Simulation summary

CsTlF₃ (space group Fm3̄m), +1.6% biaxial strain in the (110) plane by AM05 => calculated band gap 2.22 eV
barium metatitanate (space group Amm2), -1% biaxial strain in the (001) plane by GW (G0W0 from PBE) => calculated band gap 3.97 eV; vs measured: unstrained BaTiO3 (tetragonal, P4mm): band gap = 3.3 eV
ordered Cd₀.₅Zn₀.₅Te (space group I4̄2d) by r2SCAN meta-GGA => calculated band gap 1.45 eV
BaPb₂Ti₃O₉ (space group Cmmm) by DFT (PBE) => calculated band gap 1.67 eV
Ge₂SbBiTe₅ (space group P3m1) by rev-vdW-DF2 => calculated band gap 0.38 eV
CdHg3Br8 (space group P-42m) by PBE+D3 => calculated band gap 1.55 eV
AlBNP (space group P3m1) by GW (G0W0 from PBE) => calculated band gap 2.23 eV
TaNiAl₂ (space group I4̄m2), -4.5% uniaxial strain along [001] by DFT (PBEsol) => calculated band gap 0.00 eV
rock-salt CaO (space group Fm-3m), +2% biaxial strain in the (001) plane by DFT (PBE) => calculated band gap 3.54 eV; vs measured: unstrained CaO (Fm-3m): band gap = 7.0 eV
MgZn₂O₃ (space group P3m1), at 6 GPa by AM05 => calculated band gap 1.34 eV; vs measured: MgZn2O3 (alloy, P63mc): band gap = 3.99 eV (film, optical transmission)
MoSeTe, 2D form by HSE06@PBE => calculated band gap 1.87 eV
WCrO₆ (space group P2₁/m), +3% biaxial strain in the (001) plane by DFT-LDA => calculated band gap 1.12 eV
YCuTe2 (space group P3m1), +1.2% biaxial strain in the (10-10) plane by DFT (PBE) => calculated band gap 0.40 eV; vs measured: unstrained YCuTe2 (low-temperature trigonal, P-3m1): band gap = 0.6 eV (ceramic)
orthorhombic Li₂NiO₂ by HSEsol => calculated band gap 3.69 eV
CuNbO₃ (space group Cc) by DFT (PBEsol) => calculated band gap 1.16 eV; vs measured: CuNbO3 (monoclinic, C2/m): band gap = 2.0 eV
TaNbO₅ (space group I4mm) by LAK => calculated band gap 1.92 eV